Simulation summary

elpasolite-type Cs2AgInF6; r2SCAN meta-GGA; theoretical density 5.39 g/cc; energy relative to the most stable decomposition products -24 meV per atom; cohesive energy E_c 3.83 eV per atom
Be4AsTe2I (I-4); HSE06 hybrid DFT; calculated direct band gap 2.72 eV
tetragonal LiHg4Po5 (I-4); r2SCAN+rVV10; E_f -0.11 eV per atom
B-segregated Σ5(210) GB in Mo; our DFT code (PBE); W_sep 4.97 J m⁻²; embrittlement potency -1.01 eV per solute; weakest-bound solute segregation energy -3.55 eV; GB expansion δz 0.467 Å
orthorhombic Dy3Ag4Ge4 (Immm); r2SCAN meta-GGA; E_f -0.58 eV per atom
tetragonal YMg2 (P4/nmm); r2SCAN meta-GGA; mean atomic volume 26.2 Å³/atom; vs measured: YMg2 (P63/mmc): volume 25.65 Å³/atom (diffraction)
orthorhombic WRh2 (Cmcm); r2SCAN meta-GGA; mean atomic volume 14.3 Å³/atom
Pt9Au3Cd4 (Pm); DFT (PBE); theoretical density 17.14 g/cc; energy relative to the most stable decomposition products 33 meV per atom; cohesive energy E_c 4.02 eV per atom; D(E_F) 0.56 per eV per atom
tetragonal CsInO2 (I-42d); r2SCAN meta-GGA; STH binding energy 0.43 eV; single-particle level of the hole polaron measured from the VBM 1.43 eV
orthorhombic Zn4SiPo6 (C222); r2SCAN+rVV10; magnetization M 0.00 Bohr magnetons per atom
monoclinic RbK3S4 (C2); HSE06 hybrid DFT; calculated direct band gap 3.24 eV
tetragonal Ca2CuNiN2 (P42/mnm); r2SCAN meta-GGA; magnetization M 0.17 Bohr magnetons per atom
orthorhombic TlSrBr3 (Cmcm); HSE06 hybrid DFT; calculated direct band gap 4.69 eV
tetragonal Pt2AuGa (P4/nmm), (001) slab; r2SCAN meta-GGA; E_vac − E_F 5.21 eV
crystal of WS2 with tantalum doping of 10^20.7 per cm³, thermally annealed at 425 °C following 600 °C growth at anion share 0.3 under hydrogen at 10^−3.5 bar; VASP (PBEsol) (remark: hydrogen from H2 or its compound with the anion, whichever gives it the lower chemical potential); common logarithm of the number of holes per cubic centimeter 20.70; dopant supersaturation 0.0162 eV
B3 CaS; r2SCAN meta-GGA; mean atomic volume 31.0 Å³/atom; vs measured: CaS (Fm-3m): volume 23.03 Å³/atom (diffraction)
BiICl2 (P-1); HSE06 hybrid DFT; calculated energy band gap 3.43 eV
CuTaTc2S4 (P-1), ion: Cu, by: vacancy; the learned potential PET-MAD (on structures that it relaxed and DFT didn't); copper vacancy migration energy E_m (machine-learning interatomic potential) 0.33 eV; activation energy for copper migration in all three dimensions by the vacancy mechanism, from a machine-learned interatomic potential 0.46 eV
TiV2B6 (P6/mmm); r2SCAN meta-GGA; theoretical density 4.95 g/cc; energy relative to the most stable decomposition products 6 meV per atom; cohesive energy E_c 6.57 eV per atom; D(E_F) 0.32 per eV per atom
Ag Σ5(210) with B and Y; our DFT code (PBE); W_sep 1.68 J m⁻²; GB expansion δz 1.01 Å
α-MgH2 (P42/mnm); r2SCAN meta-GGA; mean atomic volume 10.1 Å³/atom; vs measured: volume 10.27 Å³/atom (diffraction)
tetragonal CdAl2Se4 (I-42m); HSE06+D3; E_f -0.90 eV per atom
monoclinic Cd2(PO4)(OH) (P21/m); r2SCAN+rVV10; mean atomic volume 12.1 Å³/atom
monoclinic Cd2P2O7 (C2/m); r2SCAN+rVV10; E_f -2.16 eV per atom